{"formula": "orthorhombic Ge3 N8 Si3", "sg": "No. 44", "case": "biaxially strained by -2.25% in the (001) plane", "xc": "PET-MAD-S 1.6 (machine-learned potential)", "average volume per atom [Å^3/atom]": 8.8}
{"formula": "GST124", "case": "sheet", "xc": "PBEsol", "theoretical VBM–CBM gap [eV]": 0.37}
{"formula": "Hf2WC3", "sg": "I4/mmm", "xc": "r2SCAN", "lowest zone-center optical phonon frequency (negative if imaginary) [cm^-1]": 118.9}
{"formula": "rhombohedral Al1 Bi2 Fe1 O6", "sg": "No. 146", "case": "biaxially strained by +1.5% in the (0001) plane", "xc": "B3LYP", "maximum local spin moment [μ_B]": 4.117}
{"formula": "Mo1 Se4 W1", "case": "sheet", "xc": "HSE06", "electron affinity (EA) [eV]": 3.44}
{"formula": "monoclinic H2 Li2 O5 Se1", "sg": "No. 4", "xc": "SCAN", "m_e* [m_e]": 0.75}
{"formula": "NiMnV2O7", "sg": "C2", "xc": "LDA", "enthalpy of formation [eV atom⁻¹]": -2.28}
{"formula": "CSi7", "sg": "Pm", "xc": "SCAN", "density of states at the Fermi level [states/eV per atom]": 0.052}
{"formula": "tetragonal O6 Sn2 Sr1 Zn1", "sg": "No. 123", "xc": "rigid-ion Morse (force field)", "elastic stiffness constant C44 [GPa]": 73.22, "Poisson's ratio (Voigt–Reuss–Hill average)": 0.261, "aggregate compressional wave velocity V_P [km s⁻¹]": 6.606, "aggregate shear-wave velocity V_S [km s⁻¹]": 3.759, "θ_D from elastic constants [K]": 526.8}
{"formula": "tetragonal Al1 La2 O6 Ru1", "sg": "No. 123", "xc": "PBEsol", "density ρ [g/cm³]": 7.319, "average nearest-neighbor distance ⟨d_NN⟩ [angstrom]": 2.045, "lattice parameter along the a axis [angstrom]": 5.473, "lattice parameter c [angstrom]": 3.801, "Ru-site bond length averaged over the 6 nearest neighbours [angstrom]": 1.971}
{"formula": "HgZn4Se4Te", "sg": "Imm2", "case": "+1.2% biaxial strain in the (001) plane", "xc": "PET-OMAD-S (machine-learned potential)", "E(ε) − E(0) [meV per atom]": 1.371, "mean in-plane normal stress in the tension-positive convention [GPa]": 0.738}
{"formula": "orthorhombic F2 O1 Pb1 Sn1", "sg": "No. 59", "xc": "SevenNet-0 (machine-learned potential)", "average volume per atom [Å^3/atom]": 19.2}
{"formula": "GeSi3", "sg": "Fmm2", "case": "+2% biaxial strain in the (100) plane", "xc": "PBE", "E(ε) − E(0) [meV per atom]": 8.846, "mean in-plane normal stress in the tension-positive convention [GPa]": 3.092}
{"formula": "TiTaRuCu", "sg": "F-43m", "case": "at 6 GPa", "xc": "optB88-vdW", "density of states N(E) averaged over approximately E_F ± 0.2 eV [states/eV per atom]": 0.801, "avg. Fermi velocity v_F [10⁵ m/s]": 2.720}
{"formula": "fcc silver", "xc": "PBE+rVV10L", "density of states N(E) averaged over approximately E_F ± 0.2 eV [states/eV per atom]": 0.270, "avg. Fermi velocity v_F [10⁵ m/s]": 14.04, "Hill-averaged shear modulus G_H [GPa]": 30.91, "polycrystalline Young's modulus (Hill) [GPa]": 84.19, "elastic stiffness constant C11 [GPa]": 123.3, "elastic stiffness constant C12 [GPa]": 90.59, "experiment": "shear modulus = 28 GPa (approximate), Young's modulus = 75.8 GPa (fcc), C11 = 122.2 GPa (fcc, single crystal, 298 K), C12 = 93.67 GPa (300 K, adiabatic)"}
{"formula": "rhombohedral Cd1 Cu1 S1 Se1", "sg": "No. 160", "xc": "PBEsol", "average volume per atom [Å^3/atom]": 17.8}
{"formula": "rhombohedral Al1 As1 B1 Bi1", "sg": "No. 160", "xc": "MS2", "m_e* [m_e]": 0.07}
{"formula": "Mo2CoPdSi2", "sg": "R-3m", "case": "on the lattice of Mo2CoNiSi2", "xc": "LDA", "density of states N(E) averaged over approximately E_F ± 0.2 eV [states/eV per atom]": 0.699}
{"formula": "monoclinic Al5 Cu6", "sg": "No. 15", "case": "biaxially strained by +1% in the (001) plane", "xc": "LDA", "density of states N(E) averaged over approximately E_F ± 0.4 eV [states/eV per atom]": 0.335}
{"formula": "PbTiO2Se", "sg": "P4mm", "xc": "RPBE", "theoretical direct gap E_g,dir [eV]": 1.377}
{"formula": "Co2HfSi2", "sg": "I4/mmm", "case": "at 8 GPa", "xc": "LDA (VWN)", "density of states N(E) averaged over approximately E_F ± 0.2 eV [states/eV per atom]": 0.495}
{"formula": "tetragonal Ag3 Ni3 Sn2", "sg": "No. 99", "case": "[110]–[001] shear strain: +1.5%", "xc": "PBEsol", "average nearest-neighbor distance ⟨d_NN⟩ [angstrom]": 2.640, "minimum first-shell coordination distance d_min of Sn [angstrom]": 2.547, "distance from Sn to its farthest first-shell neighbor [angstrom]": 3.200}
{"formula": "hexagonal InGaO3", "xc": "PBEsol", "theoretical direct gap E_g,dir [eV]": 1.743, "experiment": "InGaO3 (β-Ga2O3 type, C2/m): band gap = 3.3 eV (approximate)"}
{"formula": "trigonal Cd1 Se2 Zn1", "sg": "No. 156", "xc": "PET-OMAD-S (machine-learned potential)", "average volume per atom [Å^3/atom]": 25.2}
{"formula": "NaAg", "sg": "Fd-3m", "xc": "LDA", "density of states N(E) averaged over approximately E_F ± 0.2 eV [states/eV per atom]": 0.275, "avg. Fermi velocity v_F [10⁵ m/s]": 9.629}
{"formula": "monoclinic Co1 Ni2 Ru1 Si8", "sg": "No. 10", "xc": "LDA", "bulk modulus K [GPa]": 178}
{"formula": "W3Ta5", "sg": "P2/m", "xc": "RPBE", "density of states N(E) averaged over approximately E_F ± 0.2 eV [states/eV per atom]": 0.779}
{"formula": "CdSn5Se6", "sg": "Cmm2", "case": "+1% uniaxial strain along [010]", "xc": "rVV10", "average volume per atom [Å^3/atom]": 29.0}
{"formula": "hexagonal Al1 Ga1 In2 O6", "sg": "No. 187", "case": "biaxially strained by -1.5% in the (0001) plane", "xc": "MS2", "theoretical VBM–CBM gap [eV]": 1.90}
{"formula": "tetragonal Ga1 In3 Te4", "sg": "No. 97", "case": "at 0.5 GPa", "xc": "PET-OMat-S (machine-learned potential)", "average volume per atom [Å^3/atom]": 31.8}
{"formula": "alpha-CsPbI3", "sg": "Pm-3m", "case": "at 1 GPa", "xc": "B3LYP", "theoretical VBM–CBM gap [eV]": 2.20}
{"formula": "tetragonal Nb1 O6 Pb2 Zr1", "sg": "No. 123", "case": "at 4 GPa", "xc": "r2SCAN", "average volume per atom [Å^3/atom]": 13.6}